{"compound": "TaFe₃Sb₂O₁₂", "space_group": "Cmmm, no. 65", "method": "r2SCAN+U", "largest atomic magnetic moment [μ_B]": 4.03, "μ0M [T]": 0.00, "ferromagnetic stabilization energy relative to the lowest competing magnetic order [meV per magnetic atom]": -22.1}
{"compound": "SnV6O12", "space_group": "R-3", "method": "DFT-r2SCAN", "mean imaginary relative permittivity ε″ due to interband transitions in the 800–2500 nm range": 3.9, "mean absorption cross section per unit volume of a small sphere in water at wavelengths from 700 to 1350 nm [μm² per μm³]": 5.5, "mean absorption cross section per unit volume of a small sphere in water at wavelengths from 400 to 700 nm [μm² per μm³]": 4.8}
{"compound": "TaHfCu₆Te₇I", "space_group": "R3m, no. 160", "method": "DFT-r2SCAN", "crystallographic density Dx [g/cm3]": 6.70, "energy above the convex hull of competing phases [meV per atom]": 27, "cohesion energy [eV per atom]": 3.81}
{"compound": "SeS", "space_group": "P3121", "method": "DFT-r2SCAN", "net magnetic moment μ [μB/atom]": 0.00}
{"compound": "SnKAsTe", "space_group": "P4/mbm, no. 127", "system": "(111)-oriented surface", "method": "r2SCAN+rVV10", "surface energy σ [J m-2]": 0.46}
{"compound": "Nb₂BaO₆", "space_group": "Pbcn, no. 60", "method": "DFT-r2SCAN", "modulus of rigidity (G) [GPa]": 41, "Young's modulus [GPa]": 106}
{"compound": "Sn₂Li₂S₃", "space_group": "R3̄m, no. 166", "method": "r2SCAN+rVV10", "atomic volume [Å³ per atom]": 20.8}
{"compound": "Sc₃C₄", "space_group": "Immm, no. 71", "method": "DFT-r2SCAN", "net magnetic moment μ [μB/atom]": 0.00}
{"compound": "RaO", "space_group": "Fm3̄m, no. 225", "system": "temperature: 600", "method": "Boltzmann equation in r2SCAN", "mean ratio of phonon line width to phonon frequency at 600 K (DFT-BTE, r2SCAN) [%]": 38.00}
{"compound": "SiPF7", "space_group": "P1", "method": "BSE on r2SCAN", "P K-edge linear dichroism [Mb]": 1.88, "BSE core-exciton binding energy of the first P K-edge peak [eV]": 7.1}
{"compound": "FeV2S4", "space_group": "C2/m", "method": "DFT-r2SCAN", "net magnetic moment μ [μB/atom]": 0.00}
{"compound": "Th₂GeO₆", "space_group": "Ccce, no. 68", "system": "start: r²SCAN, carriers: holes", "method": "G0W0@r2SCAN, with spin-orbit coupling where it matters, at 300 K", "valence-band density of states mass from G₀W₀ [m_0]": 2.76}
{"compound": "HP-Bi2O3", "space_group": "P31c", "method": "r2SCANh", "calculated minimum direct band gap [eV]": 2.76, "calculated band gap with SOC [eV]": 2.63, "crystallographic density Dx [g/cm3]": 9.68, "energy above the convex hull of competing phases [meV per atom]": 40, "measured": "Bi2O3 (P21/c): band gap 2.8 eV (approximate); Bi2O3 (monoclinic, P21/c): density 9200 kg/m³; Bi2O3 (β, tetragonal, P-421c): band gap 2.58 eV"}
{"compound": "SnZnF₆", "space_group": "Fm3̄m, no. 225", "method": "DFT-r2SCAN", "atomic volume [Å³ per atom]": 15.7, "measured": "SnZnF6 (R-3): volume 13.55 Å³/atom (diffraction)"}
{"compound": "LuLiO₂", "space_group": "I4₁/amd, no. 141", "system": "(001)-oriented surface", "method": "DFT-r2SCAN", "IP [eV]": 4.15}
{"compound": "ZnCuGePN₄", "space_group": "I4̄, no. 82", "method": "HSE06 with spin-orbit coupling where it matters, at 300 K", "electron density-of-states effective mass (HSE06) [m_0]": 0.33}